{"compound": "TiCd₂O₄", "space_group": "Pbam, No. 55", "method": "hybrid DFT (HSE06)", "computed min. direct gap [eV]": 3.10, "volumetric mass density [g/cm^3]": 6.72, "energy above the convex hull of competing phases [meV/atom]": 55}
{"compound": "Ge₂TeI₂", "space_group": "R-3m, No. 166", "method": "rev-vdW-DF2", "average volume per atom [Å³/atom]": 32}
{"compound": "Yb2Sn", "space_group": "P63/mmc", "method": "PBEsol, quasi-harmonic to first order", "average linear thermal expansion coefficient at 300 K (PBEsol) [ppm/°C]": 17.7, "mode-averaged Grüneisen parameter at 300 K calculated with the PBEsol functional": 1.52, "thermal pressure coefficient αK_T at 300 K (PBEsol) [MPa/K]": 2.37}
{"compound": "Zn6Ge3Se5S7", "space_group": "Cm", "method": "hybrid DFT (HSE06)", "computed VBM–CBM gap [eV]": 3.1}
{"compound": "K2TiO3", "space_group": "Pna21", "method": "r²SCAN+rVV10", "average volume per atom [Å³/atom]": 18}
{"compound": "NiThAsPo₂", "space_group": "Cmcm, No. 63", "method": "r²SCAN+rVV10", "average volume per atom [Å³/atom]": 26}
{"compound": "AlNaSiO₄", "space_group": "P1, No. 1", "method": "r²SCAN+rVV10", "average volume per atom [Å³/atom]": 14, "lab value": "AlNaSiO4 (P32): volume = 13.44 Å³/atom (300 K, diffraction)"}
{"compound": "NbTiLuO₆", "space_group": "Cm, No. 8", "system": "window: 120 400", "method": "DFT (r2SCAN)", "Raman shift of the strongest line from 120 to 400 cm⁻¹ [cm-1]": 160, "scattering efficiency S of the strongest band at Raman shifts from 120 to 400 cm⁻¹ [10⁻⁹ per cm and steradian]": 356.0, "total Raman efficiency S_tot in the 120–400 cm⁻¹ window without LO lines [10⁻⁹ per cm and steradian]": 931.2, "Raman peak area ratio A(strongest, 120–400 cm⁻¹)/A(total above 50 cm⁻¹) for non-LO modes [%]": 19, "maximum zone-center phonon frequency without the nonanalytic correction [cm-1]": 818}
{"compound": "BeBaSb₂", "space_group": "P4/nmm, No. 129", "method": "r²SCAN+rVV10", "average volume per atom [Å³/atom]": 28}
{"compound": "Li2Ge3ON4", "space_group": "P21", "method": "an independent-particle absorption spectrum (r²SCAN+rVV10, shifted to HSE06's gap)", "birefringence (λ = 589 nm)": 0.026, "refractive index n (λ = 589 nm)": 2.09, "computed blueshift of the optical absorption onset from the electronic band gap [eV]": 0.07}
{"compound": "PtLi₂H₂", "space_group": "Immm, No. 71", "method": "DFT (r2SCAN)", "formation energy [eV per atom]": -0.6}
{"compound": "BiRbS₂", "space_group": "C2/c, No. 15", "method": "r²SCAN+rVV10", "volumetric mass density [g/cm^3]": 4.63, "energy above the convex hull of competing phases [meV/atom]": 59, "cohesive energy per atom [eV per atom]": 3.26}
{"compound": "barium titanate (BaTiO₃)", "space_group": "C222₁, No. 20", "method": "DFT (r2SCAN)", "average volume per atom [Å³/atom]": 14, "lab value": "BaTiO3 (R3m): volume = 12.84 Å³/atom (diffraction)"}
{"compound": "dihafnium sulfide (Hf₂S)", "space_group": "P6₃/mmc, No. 194", "method": "DFT (r2SCAN)", "flat-surface solar absorptance [%]": 48, "LSPR quality factor −ε′/ε″ (λ = 633 nm)": 0.00, "power reflection coefficient at 633 nm [%]": 50, "visible light transmittance of a film 10 nm thick [%]": 33, "polarised reflectance contrast ΔR at 633 nm [points]": 4, "mean interband contribution to Im ε between 800 and 2500 nm": 26.1}
{"compound": "As₂Te₂IBr", "space_group": "P3m1, No. 156", "method": "r²SCAN+rVV10", "average volume per atom [Å³/atom]": 30}
{"compound": "Rh₃YH", "space_group": "Pm-3m, No. 221", "method": "DFT (r2SCAN)", "intraband plasma energy at the r2SCAN level [eV]": 5.72, "r2SCAN square-wire resistivity ρ (w = 8 nm, T = 300 K) [μΩ-cm]": 27.8, "r2SCAN electron-phonon resistivity at 77 K in the Ziman approximation [μΩ-cm]": 2.30, "phonon-limited (1/ρ)(dρ/dT) at T = 300 K from r2SCAN [% per K]": 0.392, "Drude relaxation time at 300 K [fs]": 8.0, "r2SCAN electrical resistivity anisotropy ratio (max/min)": 1}